DFT (PBE) run on Li2ZnSnSe4 (I-4), (001) biaxial strain, ε = +2% finished: electron effective mass m* = 0.26 m_0
DFT (PBEsol) run on CoNi3Ge2Si2 (Pm), under biaxial strain of +2.4% in the (001) plane, other dimensions fixed finished: near-Fermi-level density of states (DOS, window half-width ≈ 0.2 eV) = 0.305 states/eV per atom, strain-induced change in total energy = 16.97 meV per atom, average in-plane stress (tensile positive) = 8.718 GPa
PET-OMAD-S (machine-learned potential) run on D022 tantalum trialuminide finished: V/N = 15.6 Å³/atom; vs observed: volume 15.75 Å³/atom (293 K, diffraction)
PBE+D3(BJ) run on Bi2Sb2Se3Te3 (Pm), (001) biaxial strain, ε = -0.5% finished: maximum first-shell Bi–neighbour separation r_max = 3.150 Å, lattice strain Δd/d_0 of the (001) planes = 0.569 %
SevenNet-l3i5 (machine-learned potential) run on BaAl2 (Fd-3m) finished: V/N = 26.2 Å³/atom
MACE-MPA-0 (machine-learned potential) run on GeSiO3 (Pm-3m) finished: formation energy from the elements = -1.82 eV per atom
DFT (PBEsol) run on Sc2GaAlO6 (Cm) finished: electron effective mass m* = 1.24 m_0
SevenNet-0+D3(BJ) (machine-learned potential) run on Bi5SbSe6 (P3m1) finished: V/N = 29.0 Å³/atom
MACE-MPA-0 (machine-learned potential) run on Pd3Hg (Pm-3m) finished: isotropic shear modulus μ (Hill approximation) = 35.26 GPa, VRH Young's modulus = 96.48 GPa, elastic tensor component C11 = 147.4 GPa, elastic tensor component C12 = 109.4 GPa, elastic tensor component C44 = 53.26 GPa, Poisson's ratio (Voigt–Reuss–Hill average) = 0.368
DFT (r2SCAN) run on Hf2Ge (I4/mcm), +2% biaxial strain in the (001) plane finished: near-Fermi-level density of states (DOS, window half-width ≈ 0.2 eV) = 0.358 states/eV per atom
r2SCAN+D3(BJ) run on Hf3ZrS5Se3 (Cm), (100) biaxial strain, ε = +0.5% finished: V/N = 23.8 Å³/atom
MACE-MPA-0 (machine-learned potential) run on Pb4SSe3 (Pmmm) finished: bulk modulus B = 45 GPa
PET-OMat-S (machine-learned potential) run on A15 Ta3Au finished: formation energy from the elements = -0.06 eV per atom
DFT (r2SCAN) run on Ag3CuAu8 (C222) (remark: doubtful) finished: b lattice parameter = 9.736 Å
PET-OMat-S (machine-learned potential) run on ordered Hf0.5Ti0.5O2 (I-4m2) finished: V/N = 12.9 Å³/atom
RPBE run on CdGeNBi (P3m1) finished: near-Fermi-level density of states (DOS, window half-width ≈ 0.2 eV) = 0.151 states/eV per atom, ⟨v_F⟩ = 3.195 10⁵ m/s